* rock-salt CaO [Fm-3m]: optB86b-vdW mean atomic volume 13.7 A^3/atom; vs experiment: volume 13.97 Å³/atom (293 K, diffraction)
* L12 UAl3: BEEF-vdW mean atomic volume 19.7 A^3/atom; vs experiment: volume 19.23 Å³/atom (diffraction)
* X2-Y2SiO5 [C2/c]: PBEsol mean atomic volume 13.2 A^3/atom; vs experiment: volume 13.32 Å³/atom (diffraction)
* aragonite CaCO3 [Pnma]: revPBE mean atomic volume 12.2 A^3/atom; vs experiment: volume 11.35 Å³/atom (diffraction)
* monoclinic NiWO4 [P2/c]: PBE0 mean atomic volume 10.7 A^3/atom; vs experiment: volume 10.65 Å³/atom (diffraction)
* TlAgTe2 [I-4m2]: r2SCAN-L mean atomic volume 30.8 A^3/atom; vs experiment: volume 29.23 Å³/atom (diffraction)
* tetragonal Sc2Co [I4/mcm]: optB86b-vdW mean atomic volume 18.1 A^3/atom; vs experiment: volume 19.04 Å³/atom (diffraction)
* B20 FeGe [P213]: revTPSS mean atomic volume 12.1 A^3/atom; vs experiment: volume 12.89 Å³/atom (diffraction)
* Pb3(B3O7)(NO3) [Pnma]: LAK mean atomic volume 14.0 A^3/atom; vs experiment: volume 13.46 Å³/atom (293 K, diffraction)
* AgNbO3 [Pbcm]: PBE0 mean atomic volume 12.2 A^3/atom; vs experiment: volume 12.15 Å³/atom (292 K, diffraction)
* TmNi2B2C [I4/mmm]: HSE06 mean atomic volume 10.4 A^3/atom
* scheelite-type PbWO4 [I41/a]: PBEsol mean atomic volume 14.8 A^3/atom; vs experiment: volume 14.87 Å³/atom (1 K, diffraction)
* orthorhombic perovskite NaMnF3: AM05 mean atomic volume 12.8 A^3/atom; vs experiment: volume 12.76 Å³/atom (diffraction)
* orthorhombic OsSb2 [Pnnm]: LDA mean atomic volume 20.9 A^3/atom; vs experiment: volume 21.26 Å³/atom (diffraction)
* α-BiTaO4: HSEsol mean atomic volume 13.5 A^3/atom; vs experiment: volume 13.72 Å³/atom (diffraction)
* Ti2AlC MAX phase: r2SCAN+D4 mean atomic volume 13.8 A^3/atom
* η-AuSn4 [Ccce]: PET-OMat (a learned potential that was trained on PBE), at its own relaxed structure and not DFT's mean atomic volume 26.4 A^3/atom; vs experiment: AuSn4 (Aea2): volume 24.84 Å³/atom (diffraction)
* CuInTe2 [I-42d]: HSEsol mean atomic volume 29.4 A^3/atom; vs experiment: volume 29.33 Å³/atom (diffraction)
* rhodochrosite (MnCO3) [R-3c]: r2SCAN+D4 mean atomic volume 10.2 A^3/atom; vs experiment: volume 10.29 Å³/atom (295 K, diffraction)
* orthorhombic Sr2Si5N8 [Pmn21]: vdW-DF2 mean atomic volume 12.7 A^3/atom
* WCl6 [R-3]: vdW-DF3-opt2 mean atomic volume 24.7 A^3/atom; vs experiment: volume 25.50 Å³/atom (diffraction)
* Cs2Hg3I8 [Cm]: optB86b-vdW mean atomic volume 44.4 A^3/atom; vs experiment: volume 45.23 Å³/atom (294 K, diffraction)
* Zn4Si2O7(OH)2·H2O [Imm2]: SCAN mean atomic volume 11.4 A^3/atom; vs experiment: volume 11.53 Å³/atom (diffraction)
* K4Nb2S11 [Pca21]: r2SCAN+D3 mean atomic volume 25.4 A^3/atom; vs experiment: volume 25.87 Å³/atom (293 K, diffraction)